Calculated properties

According to DFT-r2SCAN, C1 N1 Ti1 V1 [R3m, #160] (at 2.5 GPa) has a DOS near EF (about ±0.2 eV) of 0.406 states/eV per atom and a ⟨vF⟩ of 4.411 10⁵ m/s. At the DFT-r2SCAN level, Ag1 Cu1 Sb1 [F-43m, #216] (-3% biaxial strain in the (001) plane) shows a theoretical density of 8.478 g/cc, a mean NN distance of 2.655 Å, a minimum distance from Sb to its nearest neighbors of 2.655 Å, a longest Sb–neighbour distance in the first coordination sphere of 2.655 Å and an εzz (z normal to the (001) plane) of 4.523 %. At the DFT-HSE06 level, La4Ga2Si5Ge [C2] shows a computed VBM–CBM gap of 0.00 eV. According to DD-r2SCANH, Al2 Se5 [I4/m, #87] has a computed VBM–CBM gap of 2.50 eV. At the DFT-HSE06 level, TiCoPtGa [I-4m2] (at 8 GPa) shows a computed VBM–CBM gap of 0.00 eV. According to DFT-PBEsol, S1 Sc2 Se3 Y2 [Pm, #6] (-3% biaxial strain in the (001) plane) has a softest optical mode frequency at q = 0 (negative if unstable) of 99.17 cm-1. At the MGGAC level, C4 Si3 W1 [Amm2, #38] (-3% biaxial strain in the (001) plane) shows a DOS near EF (about ±0.2 eV) of 0.188 states/eV per atom. At the vdW-DF-C09 level, NiAs-type MgSe [P63/mmc] (+3% biaxial strain in the (0001) plane, other dimensions held) shows a total energy per atom referenced to zero strain of 17.02 meV per atom and a ⟨σ∥⟩ (tension positive) of 4.147 GPa. At the vdW-DF3-opt1 level, Ca1 Mg3 O4 [Cmmm, #65] shows a computed VBM–CBM gap of 4.14 eV. At the DFT-HSE06 level, Ba6In2ON [Fm-3m] shows a V/N of 34.1 Å³/atom. According to MACE-MPA-0 (machine-learned potential), yttrium orthoniobate [Cmmm, #65] has a V/N of 13.8 Å³/atom. Measurements on YNbO4 (C2/c) find a volume of 12.22 Å³/atom (diffraction). According to HSEsol+SOC, As1 Cu3 Se2 Te2 [C2, #5] (+3% uniaxial strain along [001]) has a computed VBM–CBM gap of 0.00 eV. At the DFT-r2SCAN level, Br1 Cl1 F4 Hf1 K2 [Cm, #8] shows a cell parameter a of 12.52 Å, a lattice constant b of 6.067 Å, a unit-cell edge length c of 5.131 Å, a theoretical density of 3.824 g/cc, a mean NN distance of 2.278 Å and a lattice angle β of the conventional cell of 93.45 deg. At the DFT-PBEsol level, Al4 N1 P3 [Pm-3m, #221] shows a V/N of 14.3 Å³/atom. At the LDA (VWN) level, Al1 Ga1 Ru1 [Pmmm, #47] shows a DOS near EF (about ±0.2 eV) of 0.361 states/eV per atom and a ⟨vF⟩ of 8.164 10⁵ m/s. At the MACE-MPA-0 (machine-learned potential) level, C2 N1 V3 [Immm, #71] (+0.5% biaxial strain in the (001) plane) (remark: without LO-TO splitting) shows a top zone-centre optical mode of 670 cm-1.